Calculated properties

Calculations on tetragonal V<sub>5</sub>Cr in P4/mmm, #123 (lattice fixed to that of Ta<sub>5</sub>Cr) with PET-OMat-S (machine-learned potential) (remark: without LO-TO splitting) yield a highest-frequency Γ mode without LO–TO splitting of 174 cm-1.

With GFN1-xTB (tight binding), we obtain for tetragonal PbGe<sub>2</sub>Si<sub>5</sub> in I-42m, #121 (remark: without LO-TO splitting) a highest-frequency Γ mode without LO–TO splitting of 428 cm-1.

With r2SCAN meta-GGA, we obtain for tetragonal Ra<sub>2</sub>AuInO<sub>4</sub> in P4/mmm, #123 (-0.75% isotropic strain within the (110) plane) (remark: without LO-TO splitting) a highest-frequency Γ mode without LO–TO splitting of 654 cm-1.

With r2SCAN meta-GGA, we obtain for monoclinic ordered In<sub>0.25</sub>Ga<sub>0.25</sub>Al<sub>0.5</sub>P<sub>0.5</sub>Sb<sub>0.5</sub> in P2, #3 (+1.2% isotropic strain within the (001) plane) (remark: without LO-TO splitting) a highest-frequency Γ mode without LO–TO splitting of 370 cm-1.

Calculations on tetragonal Ba<sub>4</sub>Hf<sub>3</sub>PbO<sub>12</sub> in P4/mmm, #123 with r2SCAN meta-GGA (remark: without LO-TO splitting) yield a highest-frequency Γ mode without LO–TO splitting of 738 cm-1.

Calculations on tetragonal WPt<sub>2</sub>Cu in P4/mmm, #123 (+1.5% isotropic strain within the (100) plane) with r2SCAN meta-GGA (remark: without LO-TO splitting) yield a highest-frequency Γ mode without LO–TO splitting of 200 cm-1.

Calculations on Ti4MoCo3 in P4/mmm with GGA-PBEsol (remark: without LO-TO splitting) yield a highest-frequency Γ mode without LO–TO splitting of 336 cm-1.

With r2SCAN meta-GGA, we obtain for orthorhombic InVO<sub>4</sub> in Pnc2, #30 (remark: without LO-TO splitting) a highest-frequency Γ mode without LO–TO splitting of 884 cm-1. Experiment gives InVO4 (Cmcm) a highest zone-centre phonon of 918 cm⁻¹ (Raman).

Calculations on orthorhombic Ca<sub>2</sub>Au in Cmce, #64 (uniaxially strained by +0.5% along [100]) with HISS (remark: without LO-TO splitting) yield a highest-frequency Γ mode without LO–TO splitting of 175 cm-1.

Calculations on bixbyite Ga<sub>2</sub>O<sub>3</sub> with HSE06 hybrid DFT (remark: without LO-TO splitting) yield a highest-frequency Γ mode without LO–TO splitting of 729 cm-1. In the lab, Ga2O3 (beta (monoclinic), C2/m) shows a highest zone-centre phonon of 766.2 cm⁻¹ (single crystal, Raman spectroscopy).

With PET-OMAD-S (machine-learned potential), we obtain for monoclinic PtAs<sub>2</sub> in C2/c, #15 (remark: without LO-TO splitting) a highest-frequency Γ mode without LO–TO splitting of 278 cm-1.

Calculations on tetragonal ordered HgSe<sub>0.125</sub>Te<sub>0.875</sub> in P-42m, #111 with Stillinger-Weber (force field) (remark: without LO-TO splitting) yield a highest-frequency Γ mode without LO–TO splitting of 197 cm-1.

With HSE06 hybrid DFT, we obtain for trigonal Cu<sub>2</sub>TiAs<sub>2</sub> in P-3m1, #164 (lattice fixed to that of Cu<sub>2</sub>HfAs<sub>2</sub>) (remark: without LO-TO splitting) a highest-frequency Γ mode without LO–TO splitting of 197 cm-1.

Calculations on tetragonal Ti<sub>6</sub>Ga<sub>2</sub>C in P4/mmm, #123 with GGA-PBEsol (remark: without LO-TO splitting) yield a highest-frequency Γ mode without LO–TO splitting of 724 cm-1.

With r2SCAN meta-GGA, we obtain for Cu2GeSSe2 in Cmc21 (+2.4% biaxial strain in the (010) plane, other dimensions held) (remark: without LO-TO splitting) a highest-frequency Γ mode without LO–TO splitting of 304 cm-1.

Calculations on orthorhombic RuAu<sub>3</sub> in Cmmm, #65 (lattice fixed to that of RuRh<sub>3</sub>) with r2SCAN meta-GGA (remark: without LO-TO splitting) yield a highest-frequency Γ mode without LO–TO splitting of 290 cm-1.

Calculations on tetragonal ordered In<sub>0.6</sub>Al<sub>0.4</sub>P in I-4m2, #119 with GFN1-xTB (tight binding) (remark: without LO-TO splitting) yield a highest-frequency Γ mode without LO–TO splitting of 376 cm-1.

With GGA-PBEsol, we obtain for orthorhombic HfTiCoNi in Amm2, #38 (remark: without LO-TO splitting) a highest-frequency Γ mode without LO–TO splitting of 250 cm-1.

With r2SCAN meta-GGA, we obtain for orthorhombic K<sub>3</sub>AuO<sub>2</sub> in Ibam, #72 (lattice fixed to that of K<sub>3</sub>AgO<sub>2</sub>) (remark: without LO-TO splitting) a highest-frequency Γ mode without LO–TO splitting of 487 cm-1.

Calculations on MgAcSiBr in R-3m with r2SCAN+D3(BJ) (remark: without LO-TO splitting) yield a highest-frequency Γ mode without LO–TO splitting of 329 cm-1.

Calculations on cubic CaGa<sub>2</sub>O<sub>4</sub> in Fd-3m, #227 with PET-OMAD-S (machine-learned potential) (remark: without LO-TO splitting) yield a highest-frequency Γ mode without LO–TO splitting of 678 cm-1.

With GGA-PBEsol, we obtain for Cd3Zn3S2Te4 in P3m1 (+2.25% shear strain between [1-100] and [0001]) (remark: without LO-TO splitting) a highest-frequency Γ mode without LO–TO splitting of 307 cm-1.

Calculations on trigonal Ru<sub>3</sub>As<sub>2</sub> in P-3m1, #164 with r2SCAN meta-GGA (remark: without LO-TO splitting) yield a highest-frequency Γ mode without LO–TO splitting of 298 cm-1.

Calculations on tetragonal Mn<sub>2</sub>As in P4/nmm, #129 with HSE06 hybrid DFT (remark: without LO-TO splitting) yield a highest-frequency Γ mode without LO–TO splitting of 236 cm-1.